DFT results

[PBEsol] rhombohedral CoPd intermetallic (R-3m, no. 166), +2% uniaxial deformation along [0001]: mean transverse strain = -0.442 %
[PBE] orthorhombic indium(III) telluride (Imm2, no. 44), +1% uniaxial deformation along [001] (remark: doubtful: the gap is so narrow that the bands may be crossed or inverted): computed band gap = 0.10 eV [lab value: unstrained In2Te3 (α, F-43m): band gap 1.2 eV (0 K)]
[PBEsol] orthorhombic arsenic(V) oxide (Fdd2, no. 43): volume = 15.5 Å³ per atom [lab value: As2O5 (P212121): volume 12.07 Å³/atom (diffraction)]
[PBE] trigonal Pt2CuAl2 intermetallic (P3m1, no. 156): volume = 16.1 Å³ per atom
[r2SCAN] cubic vanadium carbide: bulk modulus = 322 GPa
[HSE06@PBE] tetragonal BaSrHf2O6 (barium strontium hafnium oxide) (I-42m, no. 121): computed band gap = 5.62 eV
[PBE] orthorhombic Pd3Cu intermetallic (Cmmm, no. 65), ε_biax = +0.8% in the (001) plane: density of states within about 0.2 eV of the Fermi level = 1.164 states/eV per atom, mean Fermi velocity = 3.182 10⁵ m/s, mean in-plane stress, positive in tension = 2.080 GPa
[PBE] rocksalt zirconium carbide (remark: without LO-TO splitting): top optical phonon = 420 cm⁻¹ [lab value: zone-centre TO phonon 13 THz (zone-centre optical mode, TO and LO not distinguished)]
[r2SCAN] C40 chromium disilicide: shear modulus (Hill average) = 176.7 GPa, Young's modulus (Hill average) = 418.1 GPa, elastic constant C11 = 455.2 GPa, elastic constant C12 = 74.91 GPa, elastic constant C13 = 115.4 GPa [lab value: shear modulus 153.3 GPa (single crystal), Young's modulus 354.6 GPa, C11 372.2 GPa (single crystal), C12 45.3 GPa (single crystal), C13 82.6 GPa (single crystal)]
[PBE] MnFeCo2 (I-4m2), on the lattice of MnFePt2: density of states within about 0.2 eV of the Fermi level = 1.564 states/eV per atom, mean Fermi velocity = 1.633 10⁵ m/s, spin polarisation near the Fermi level = -26.45 %, largest spin moment on one atom = 3.371 μB
[r2SCAN] CaFeReO6 (Pc): net moment = 0.00 μB per atom
[r2SCAN] cubic SrNi3Sn4O12 (strontium nickel tin oxide) (Im-3, no. 204): largest spin moment on one atom = 1.690 μB